Compound & Symmetry & Case & measured & Theory & Remark & Result \\
\hline
Zr4Al2CN & P312 & - & - & PET-OMat-S (machine-learned potential) & - & shear modulus (Hill average) 84.61 GPa; Young's modulus (Hill average) 206.8 GPa; highest zone-centre vibration of the computed cell 581.1 cm⁻¹; energy relative to the P-3m1 order -17.45 meV/atom \\
Ni5Au3 & I4/mmm, tetragonal & - & - & DFT (PBE) & - & lattice constant a 5.470 Å; lattice constant c 7.272 Å; density 13.50 g/cm³; mean distance to the nearest neighbour 2.654 Å; shortest distance from Ni to its first shell of neighbours 2.654 Å; longest distance from Ni to its first shell of neighbours 2.735 Å \\
ordered GaSe0.75S0.25 & P3m1, trigonal & +2% uniaxial strain along [1-100] & - & PBE+D3(BJ) & - & volume 24.1 Å³/atom \\
In2GaP2As & Imm2 & - & - & r2SCAN meta-GGA & - & volume 24.7 Å³/atom \\
CsSbP2O8 & P-3, trigonal & +0.8% uniaxial strain along [0001] & - & HSE06@PBE & - & theoretical smallest direct gap 5.211 eV \\
Li2CoCl4 & Cmmm & - & - & HSE06 hybrid DFT & doubtful: the run may have ended in a false, metastable or unconverged electronic or spin state & theoretical band gap 3.54 eV \\
W2MoN3 & P3m1, trigonal & +2% biaxial strain in the (0001) plane & - & rVV10 & - & volume 12.4 Å³/atom \\
ordered W0.8Mo0.2 & C2/m, monoclinic & - & - & DFT (PBEsol) & - & shortest distance from Mo to its first shell of neighbours 2.724 Å; longest distance from Mo to its first shell of neighbours 2.737 Å \\
La2ScFeO6 & P-6m2 & - & - & HSE06 hybrid DFT & not the ground state & largest spin moment on one atom 3.826 μB \\
TaNbMo3 & Cm, monoclinic & +2% uniaxial strain along [010] & - & DFT (PBEsol) & - & volume 16.3 Å³/atom \\
In2GaAlN4 & Pm & +2% uniaxial strain along [001] & - & DFT (PBEsol) & - & theoretical band gap 0.58 eV \\
2H-tin disulfide & P-3m1, trigonal & -2.4% biaxial strain in the (0001) plane & - & PBE+D3(BJ) & - & volume 21.9 Å³/atom \\
InGaPSb & P3m1, trigonal & - & - & DFT (PBEsol) & - & density of states within about 0.2 eV of the Fermi level 0.164 states/eV per atom; mean Fermi velocity 3.382 10⁵ m/s \\
MoReS3Se & P3m1, trigonal & +1.5% biaxial strain in the (0001) plane, other dimensions held & - & rev-vdW-DF2 & - & density of states within about 0.2 eV of the Fermi level 0.475 states/eV per atom \\
ordered Mg0.5Zn0.5O & Pmn21, orthorhombic & +1.5% uniaxial strain along [001] & - & DFT (PBE) & - & lattice constant a 3.286 Å; lattice constant b 5.646 Å; lattice constant c 5.320 Å; density 4.094 g/cm³; mean distance to the nearest neighbour 1.993 Å; shortest distance from Zn to its first shell of neighbours 2.000 Å \\
Y6ScInN8 & C2/m & -1.2% uniaxial strain along [001] & - & PET-MAD-S 1.6 (machine-learned potential) & - & energy relative to the unstrained cell 1.637 meV/atom; uniaxial stress, positive in tension -3.195 GPa \\
wurtzite ZnSe & P63mc & - & ZnSe (zinc blende, F-43m): highest zone-centre phonon = 205 cm⁻¹ (powder, 300 K, Raman scattering) & PET-MAD-S 1.6+D3(BJ) (machine-learned potential) & without LO-TO splitting & highest zone-center phonon frequency 215 cm-1 \\
cubic barium titanate & - & - & bulk modulus = 200 GPa (cubic perovskite) & rigid-ion Morse (force field) & - & bulk modulus 163 GPa \\
AuInTe2 & P-6m2 & at 1 GPa & - & DFT-LDA & - & density of states within about 0.4 eV of the Fermi level 0.472 states/eV per atom \\
wurtzite CdS & P63mc & +1.5% biaxial strain in the (0001) plane & unstrained CdS (P63mc): band gap = 2.41 eV & GLLB-SC & - & theoretical smallest direct gap 2.260 eV \\
β-RuTa & - & - & - & BLYP & doubtful: the cell is unstable against strain in DFT & elastic constant C11 121.1 GPa; elastic constant C12 296.0 GPa; elastic constant C44 62.94 GPa \\
indium monosulfide (InS) & - & ultrathin sheet, -0.75% uniaxial strain in its plane, at right angles to a shortest lattice vector & - & r2SCAN meta-GGA & - & theoretical smallest direct gap 2.212 eV \\
IrSn2 & Fm-3m & at 4 GPa & - & SevenNet-l3i5 (machine-learned potential) & - & lowest optical phonon at the zone centre (negative if imaginary) 104.7 cm⁻¹ \\
TiNiGe & Pnma & +2.4% biaxial strain in the (010) plane & - & DFT (PBEsol) & - & energy relative to the unstrained cell 10.87 meV/atom; mean in-plane stress, positive in tension 5.604 GPa \\
HfSe2 & - & sheet & - & revPBE & - & electron affinity 4.85 eV \\
full-Heusler TiFe2Sn & - & -0.5% biaxial strain in the (001) plane & - & PET-OMAD-S (machine-learned potential) & - & energy relative to the unstrained cell 0.751 meV/atom; mean in-plane stress, positive in tension -1.791 GPa \\
ScSbSe2Te & - & ultrathin sheet, +1% biaxial strain in its plane & - & DFT (PBE) & - & lowest optical phonon at the zone centre (negative if imaginary) 49.22 cm⁻¹ \\
RuPdSi2 & Pmn21 & - & - & MACE-MPA-0 (machine-learned potential) & - & volume 14.2 Å³/atom \\
CoAg & P63/mmc & no spin & - & PW91+SOC & doubtful & density of states within about 0.4 eV of the Fermi level 2.009 states/eV per atom \\
ordered Sc0.75Al0.25N & C2/m, monoclinic & -0.8% biaxial strain in the (001) plane & - & DFT (PBEsol) & - & lattice constant a 10.15 Å; lattice constant b 3.068 Å; lattice constant c 5.397 Å; density 4.362 g/cm³; mean distance to the nearest neighbour 2.145 Å; shortest distance from Sc to its first shell of neighbours 2.171 Å \\
Cs5RbBr6 & P2/m, monoclinic & -2.4% uniaxial strain along [100] & - & HSE06+D3(BJ) & - & theoretical smallest direct gap 5.393 eV \\
TiSnS4 & P2/m, monoclinic & on the lattice of ZrSnS4 & - & DFT (PBE) & - & density of states within about 0.2 eV of the Fermi level 0.186 states/eV per atom \\